Simulation summary

1. fluorite-type nickel disilicide, -3% uniaxial strain along [001]: GFN1-xTB (tight binding) energy relative to the unstrained cell -0.192 meV/atom, uniaxial stress, positive in tension -0.248 GPa
2. BaLa2ZrO6 (P21/c), -3% uniaxial strain along [010]: DFT (PBEsol) mean electron effective mass 0.65 m_e
3. t-zirconia, -1.5% biaxial strain in the (001) plane: DFT (PBE) lowest optical phonon at the zone centre (negative if imaginary) 100.7 cm⁻¹, mean electronic relative permittivity 5.448, long-wavelength refractive index (mean over directions) 2.334, birefringence (extraordinary less ordinary index) -0.123; vs experiment: ZrO2 (tetragonal, P42/nmc): refractive index 2.05 (film, visible region, approximate); unstrained ZrO2 (baddeleyite, P21/c): size of the birefringence 0.07 (single crystal, at 589 nm); unstrained ZrO2 (tetragonal, P42/nmc): electronic permittivity 4.9 (orientation average)
4. ScTaO4 (Cmc21), at 5 GPa: MACE-MPA-0 (machine-learned potential) volume 13 Å³/atom
5. HfZrTa2Se8 (P2/m): DFT-LDA density of states within about 0.4 eV of the Fermi level 0.378 states/eV per atom
6. Fe3PtSeTe3 (P3m1): SevenNet-0 (machine-learned potential) lowest optical phonon at the zone centre (negative if imaginary) -28.16 cm⁻¹
7. HfZrCu (I4mm): r2SCAN meta-GGA formation energy -0.1 eV/atom
8. AgGaSeTe (Fmmm): PET-OMat-S (machine-learned potential) lowest optical phonon at the zone centre (negative if imaginary) -55.37 cm⁻¹
9. In2GaAlO6 (R3), +3% shear strain between [11-20] and [1-100]: SevenNet-0 (machine-learned potential) energy relative to the unstrained cell 2.403 meV/atom, shear stress 2.289 GPa
10. perovskite strontium ferrate(IV): MS2 (remark: doubtful: the k-mesh, or the interpolation on it, may be too coarse) net magnetic moment 0.7 μB/atom; vs experiment: saturation moment per atom 0.7 μB (in a saturating field, 4 K, pulsed-field magnetization along [111])
11. Si5Ge3 (P-43m), at 2 GPa: PBE+D2 volume 20 Å³/atom
12. Co2NiIn (I4/mmm): DFT (PBE) volume 13 Å³/atom
13. La6PdNi12Ag4 (Im-3m): DFT (PBE) largest spin moment on one atom 0.000 μB
14. hafnium indium carbide MAX phase (P63/mmc), +2.4% uniaxial strain along [1-100]: DFT (PBE) lattice constant a 3.383 Å, lattice constant c 14.82 Å, density 11.10 g/cm³, mean distance to the nearest neighbour 2.497 Å, shortest distance from Hf to its first shell of neighbours 2.277 Å, longest distance from Hf to its first shell of neighbours 2.308 Å; vs experiment: unstrained Hf2InC (P63/mmc): a = 3.31 Å (powder, X-ray diffraction), density 11.57 g/cm³ (theoretical density from lattice parameters)
15. RhCo (P-6m2), +1.2% biaxial strain in the (10-10) plane: DFT (PBEsol) volume 12 Å³/atom
16. Zn5S4Te (I-4m2), -4.5% biaxial strain in the (001) plane: Stillinger-Weber (force field) volume 21 Å³/atom